[MS-PBEl] La2TiInO6 [R-3]: magnetic moment = 0.1 μB/atom
[LDA+U] Cu2SnSiO6 [Pmm2], on the lattice of Cu2SnGeO6: magnetic moment = 0.2 μB/atom
[TASK] TiV2MoSe6 [R3]: magnetic moment = 0.8 μB/atom
[DFT-r2SCAN] InCrO2 [R-3m], +1.5% (11-20) biaxial strain, out-of-plane dimension fixed: magnetic moment = 0.7 μB/atom
[mBEEF] MnCuPt8 [P4/m] (remark: not the ground state): magnetic moment = 0.5 μB/atom
[DFT-PBEsol] cubic Fe3O4, under uniaxial strain of +3% in the [001] direction: magnetic moment = 0.9 μB/atom [measured: unstrained Fe3O4 (spinel, Fd-3m): saturation moment per atom 0.6 μB]
[mBJ] MnGa2SO3 [P1] (remark: not the ground state): magnetic moment = 0.7 μB/atom
[LAK] Ba3CoN2O [P4/mmm]: magnetic moment = 0.4 μB/atom
[DFT-r2SCAN] L10 FePt [P4/mmm], at 12 GPa: magnetic moment = 1.8 μB/atom [measured: FePt (P4/mmm) at ambient pressure: net moment 1.7 μB/atom]
[MVS] CoCu2In2 [P3m1], pressure: 4 GPa (remark: doubtful): magnetic moment = 0.3 μB/atom
[DFT (LDA)] Ti2CoGa3 [P4/mmm]: magnetic moment = 0.1 μB/atom
[PBEsol+SOC] V2TiReS8 [Pmm2]: magnetic moment = 0.1 μB/atom
[DFT-PBEsol] LaFeF6 [Fm-3m], +1.6% biaxial strain in the (110) plane: magnetic moment = 0.6 μB/atom
[LAK] L12 Fe3Ga, biaxial ε∥ = -2%, (001) plane: magnetic moment = 2.0 μB/atom
[r²SCAN+rVV10] Co4MnFe3 [Im-3m]: magnetic moment = 2.4 μB/atom
[LDA (VWN)] L12 MnNi3 [Pm-3m], under uniaxial strain of +2% in the [110] direction: magnetic moment = 1.1 μB/atom [measured: unstrained MnNi3 (Cu3Au type, Pm-3m): saturation moment per atom 1.1 μB (0 K, ordered)]
[DFT-r2SCAN] Ti2CuAl3 [R-3m], biaxial ε∥ = +1.5%, (11-20) plane: magnetic moment = 0.3 μB/atom
[OFR2] CoSi2 [P4/mmm]: magnetic moment = 0.1 μB/atom
[HISS] K2MnH5 [P4/mmm] (remark: not the ground state): magnetic moment = 0.0 μB/atom
[DFT (LDA)] TiVRhGa [F-43m]: magnetic moment = 0.7 μB/atom
[r²SCAN+rVV10+SOC] MnTe2 [P6_3/mmc] (remark: not the ground state): magnetic moment = 1.1 μB/atom
[LDA+U] RbCrF6 [R-3], biaxial ε∥ = -1.2%, (0001) plane: magnetic moment = 0.1 μB/atom
[DFT-HSE06] Ca4CoCuAg2N2 [I4/mmm], on the lattice of Sr4CoCuAg2N2: magnetic moment = 0.1 μB/atom
[r²SCAN-L] 1T-VS2 [P-3m1], under uniaxial strain of +2.4% in the [11-20] direction: magnetic moment = 0.3 μB/atom